First-principles data

Crystal & Symmetry & Functional & Result & experiment \\
\hline
rhombohedral Mg$_{2}$GaCr$_{3}$S$_{8}$ & R-3m & HSE06 & theoretical smallest direct band-gap energy E$_{g}$,dir 2.38 eV & - \\
HfSnF6 & Fm-3m & r2SCAN0 & theoretical smallest direct band-gap energy E$_{g}$,dir 6.76 eV; density 4.02 g/cc; formation energy with respect to competing phases 84 meV/atom & - \\
olivine-type Ca$_{2}$SnS$_{4}$ & - & HSE06 & theoretical smallest direct band-gap energy E$_{g}$,dir 3.44 eV; theoretical electronic band gap E$_{g}$ with SOC included 3.42 eV & Ca2SnS4 (orthorhombic): band gap 2.32 eV \\
monoclinic CsBi$_{5}$S$_{8}$ & C2/m & HSE06 & theoretical smallest direct band-gap energy E$_{g}$,dir 1.77 eV; theoretical electronic band gap E$_{g}$ with SOC included 1.02 eV; density 5.76 g/cc; formation energy with respect to competing phases 21 meV/atom & - \\
CoAs2O6 & P-31m & HSE06 & theoretical smallest direct band-gap energy E$_{g}$,dir 4.03 eV; theoretical electronic band gap E$_{g}$ with SOC included 3.98 eV & - \\
rhombohedral ordered Rb$_{0.5}$K$_{0.5}$Cl & R-3m & HSE06 & theoretical smallest direct band-gap energy E$_{g}$,dir 6.35 eV & - \\
monoclinic Bi$_{3}$AsTe$_{6}$ & P2$_{1}$/m & HSE06+D3 & theoretical smallest direct band-gap energy E$_{g}$,dir 0.73 eV; theoretical electronic band gap E$_{g}$ with SOC included 0.33 eV; density 7.63 g/cc; formation energy with respect to competing phases 79 meV/atom & - \\
AgCd2InS4 & Pmn21 & HSE06 & theoretical smallest direct band-gap energy E$_{g}$,dir 1.87 eV & - \\
tetragonal Cd$_{4}$BeSe$_{5}$ & I-4 & HSE06 & theoretical smallest direct band-gap energy E$_{g}$,dir 1.97 eV; theoretical electronic band gap E$_{g}$ with SOC included 1.83 eV & - \\
orthorhombic AgMg$_{2}$InSe$_{4}$ & Pmn2$_{1}$ & HSE06 & theoretical smallest direct band-gap energy E$_{g}$,dir 2.26 eV & - \\
LiMgGaF6 & P42nm & HSE06 & theoretical smallest direct band-gap energy E$_{g}$,dir 8.82 eV & - \\
NaOCN & R3m & HSE06 & theoretical smallest direct band-gap energy E$_{g}$,dir 6.19 eV & - \\
tetragonal Be$_{2}$GeSiP$_{4}$ & I-4 & HSE06 & theoretical smallest direct band-gap energy E$_{g}$,dir 1.93 eV; theoretical electronic band gap E$_{g}$ with SOC included 1.55 eV & - \\
monoclinic Na$_{4}$MgSi$_{2}$Se$_{6}$ & C2 & HSE06 & theoretical smallest direct band-gap energy E$_{g}$,dir 3.77 eV; theoretical electronic band gap E$_{g}$ with SOC included 3.70 eV & band gap 2.85 eV (monoclinic), band gap 2.85 eV (UV-vis-NIR diffuse reflectance) \\
tetragonal FeGa$_{3}$ & P4$_{2}$/mnm & r2SCAN & theoretical smallest direct band-gap energy E$_{g}$,dir 0.89 eV & - \\
Sr3Sc4O9 & R3 & HSE06 & theoretical smallest direct band-gap energy E$_{g}$,dir 5.13 eV & - \\
Ba2B2O5 & P21/c & HSE06 & theoretical smallest direct band-gap energy E$_{g}$,dir 5.79 eV & - \\
rhombohedral SrHgS$_{2}$ & R-3m & HSEsol & theoretical smallest direct band-gap energy E$_{g}$,dir 3.85 eV; theoretical electronic band gap E$_{g}$ with SOC included 3.16 eV; density 4.42 g/cc; formation energy with respect to competing phases 62 meV/atom & - \\
tetragonal BaWO$_{4}$ & - & HSE06 & theoretical smallest direct band-gap energy E$_{g}$,dir 6.35 eV & - \\
monoclinic CaSeO$_{3}$ & P2$_{1}$/c & r2SCAN & theoretical smallest direct band-gap energy E$_{g}$,dir 5.04 eV & - \\
orthorhombic Zn$_{2}$GaO$_{2}$N & Cmc2$_{1}$ & HSE06 & theoretical smallest direct band-gap energy E$_{g}$,dir 2.64 eV; theoretical electronic band gap E$_{g}$ with SOC included 2.64 eV & - \\
monoclinic Ga$_{2}$AlAsSe$_{3}$ & Cm & HSE06 & theoretical smallest direct band-gap energy E$_{g}$,dir 1.48 eV; theoretical electronic band gap E$_{g}$ with SOC included 1.37 eV & - \\
orthorhombic LaTiO$_{2}$N & I2$_{1}$2$_{1}$2$_{1}$ & HSE06 & theoretical smallest direct band-gap energy E$_{g}$,dir 2.35 eV; density 6.36 g/cc; formation energy with respect to competing phases 22 meV/atom & - \\
monoclinic CoSi$_{3}$P$_{3}$ & P2$_{1}$ & HSE06 & theoretical smallest direct band-gap energy E$_{g}$,dir 2.05 eV & smallest direct gap 1.63 eV (powder, diffuse reflectance) \\
orthorhombic Rb$_{3}$TaSe$_{4}$ & Pnma & HSE06 & theoretical smallest direct band-gap energy E$_{g}$,dir 3.17 eV & - \\
trigonal BeRe$_{2}$O$_{8}$ & P-3m1 & r2SCAN & theoretical smallest direct band-gap energy E$_{g}$,dir 4.21 eV & - \\
Pb3(BO3)2 & C2/m & HSE06+D3 & theoretical smallest direct band-gap energy E$_{g}$,dir 4.01 eV; theoretical electronic band gap E$_{g}$ with SOC included 3.63 eV; density 7.52 g/cc; formation energy with respect to competing phases 29 meV/atom & - \\
orthorhombic MgGa$_{2}$SiN$_{4}$ & Pmn2$_{1}$ & HSE06 & theoretical smallest direct band-gap energy E$_{g}$,dir 4.54 eV; density 4.69 g/cc; formation energy with respect to competing phases 5 meV/atom & - \\
CuPt-ordered Ga$_{0.5}$Al$_{0.5}$As & - & HSE06 & theoretical smallest direct band-gap energy E$_{g}$,dir 1.78 eV & - \\
monoclinic Ti(CO$_{3}$)$_{2}$ & P2$_{1}$/c & HSE06 & theoretical smallest direct band-gap energy E$_{g}$,dir 3.70 eV & - \\
β-Lu$_{2}$Si$_{2}$O$_{7}$ & - & HSE06 & theoretical smallest direct band-gap energy E$_{g}$,dir 6.49 eV; theoretical electronic band gap E$_{g}$ with SOC included 6.49 eV & optical gap 7.15 eV (10 K, exciton peak in synchrotron VUV luminescence excitation) \\
tetragonal Cd$_{4}$BeTe$_{5}$ & I-4 & HSE06 & theoretical smallest direct band-gap energy E$_{g}$,dir 1.91 eV & - \\